Calculated properties

At the MACE-MPA-0+D3(BJ) (machine-learned potential) level, ordered Sn₀.₅Si₀.₅O₂ in I4₁md (remark: doubtful: the cell and its end members may not have kept one structure) shows an alloy formation enthalpy from the P42/mnm parent compounds SnO₂ and SiO₂ of 124.2 meV atom⁻¹.

According to DFT-PBEsol, MgTiO3 in P4mm has a highest phonon frequency at q = 0 for the cell used in the calculation of 862.2 cm⁻¹.

At the r2SCAN+D3(BJ) level, Sn2Pt2SbS7 in Cm (close pair) shows a d_min(Sb–Sb) of 2.872 Å.

According to DFT-r2SCAN, the palladium monosilicide (001) surface in P2₁3 (d_slab = 4.9 Å) (remark: doubtful) has an electronic density of states near the Fermi level (within about 0.2 eV) of 0.218 states/eV per atom.

According to HSE06@PBE, In2AlPAs2 in Cm has a calculated min. direct gap of 1.564 eV.

At the DFT (LDA) level, Bi substituting for Te (site 2 of 2) in Cd7S5Te2 in Cm (1 in 6) shows a calculated HOMO-LUMO energy gap ΔEHL of 0.000 eV.

At the DFT-r2SCAN level, the Y₄AgHg₂In (112̄0) surface in R3̄m (d_slab = 10.3 Å) shows an E_surf of 1.00 J m⁻².

At the DFT-PBE level, the InGaPSb (112̄0) surface in R3m (d_slab = 4.3 Å) shows a calculated bandgap of 1.54 eV.

According to DFT-HSE06, the anatase hafnia (001) surface (d_slab = 7.9 Å) has a calculated min. direct gap of 5.352 eV. When bulk HfO2 (monoclinic, P21/c) is measured, the smallest direct gap is 5.61 eV (powder, 300 K, diffuse reflectance).

At the PET-MAD-S 1.6 (machine-learned potential) level, the (11-20) surface of Co2NiSi6 in P-3m1 (5.6 Å film) shows an E_surf of 1.78 J m⁻².

At the DFT-r2SCAN level, Pb2SO5 in C2/m shows a me* of 0.59 m0.

According to rVV10, HfZrCl8 in P2 (remark: doubtful) has a directionally averaged hole effective mass (harmonic mean) of 1.925 m0.

According to DFT-PBE, the Li₂Au₅ (100) surface in C2/m (d_slab = 4.7 Å) has an electronic density of states near the Fermi level (within about 0.2 eV) of 0.224 states/eV per atom.

According to DFT-PBEsol, the Li₄Mg (100) surface in C2/m (d_slab = 13.7 Å) has an E_surf of 0.59 J m⁻².

At the MS2 level, the VCoSi (100) surface in Pnma (d_slab = 11.8 Å) (remark: doubtful: it includes the strain energy of another functional's geometry) shows an E_surf of 3.44 J m⁻².

According to DFT-PBEsol, Se substituting for Bi (next to 2 La, 7 Li and 1 Y) in Li6LaYBi4 in P2/m (1 in 8) (remark: doubtful: it includes the strain energy of another functional's geometry) has a ΔE_sub of -1.19 eV.